GeO₄Si [C222₁], (110) face, 5.1 Å thick layer; DFT (LDA); ionization potential 8.75 eV
N₂SiZn [P3m1], (11-20) face, 9.1 Å thick layer; revPBE+D3(BJ); ionization potential 5.01 eV
rutile F₂Zn [P4₂/mnm], neutral fluorine self-interstitial, periodic cell with 24 atoms; DFT-r2SCAN; largest shift of a host atom 0.914 Å
CHfN₂Zr₂ [P-3m1], (10-10) face, 11.2 Å thick layer; DFT-r2SCAN; work function 3.56 eV
ScGaN2 [P3m1], (11-20) surface, 8.4 Å film; DFT-PBEsol; ionization potential 4.41 eV
Cd₅HgS₅Se [P31m], neutral cadmium-site vacancy (next to 4 S), periodic cell with 36 atoms; DFT-HSE06 (remark: doubtful: the k-mesh, or the interpolation on it, may be too coarse); theoretical widest gap near the Fermi level 1.527 eV
C₂GeSi₂Sn [I-4m2], (100) face, 5.2 Å thick layer; WC (remark: doubtful: it includes the strain energy of another functional's geometry); surface energy 1.47 J/m²
cubic CZr, tantalum substituting for zirconium, Ta doping level: 12.5%; WC; density of states within about 0.4 eV of the Fermi level 0.182 states/eV per atom
2H-S₂Ta, two-dimensional structure, 4-layer; DFT-PBE; work function 6.04 eV [experimental value: S2Ta (P63/mmc): work function 5.6 eV]
NbTe₄W [P-6m2], neutral niobium-site vacancy, periodic cell with 24 atoms; rev-vdW-DF2; mean outward shift of the defect site's first shell of neighbours 0.004 Å; largest shift of a host atom 0.060 Å
SSe₂TeZn₄ [P-42m]; DFT-PBEsol; bulk modulus 64 GPa
ScZnInO4 [R3m], neutral Sc vacancy, 28-atom cell; DFT-PBEsol; mean outward shift of the defect site's first shell of neighbours 0.166 Å; largest shift of a host atom 0.396 Å
BiSSbTe₂ [R3m]; r2SCAN+D3(BJ) (remark: doubtful: it includes the strain energy of another functional's geometry); formation energy -0.27 eV per atom
Cd₅HgS₃Te₃ [P3m1], antimony substituting for tellurium (site 2 of 3), substitution level 1/9; PW91 (remark: doubtful: the moment doesn't fit the electron count, so bands are partly filled on this k-mesh); net spin moment of the cell 0.663 μB; largest spin moment on one atom 0.112 μB
SbTe₄V [Pmn2₁], (100) face, 5.4 Å thick layer; DFT-PBE; theoretical band gap 0.00 eV
Al₂Y [Fd-3m], neutral yttrium on the aluminum site, 24-atom simulation cell, Al-rich chemical potentials; PET-OMat-S (machine-learned potential); formation energy 3.60 eV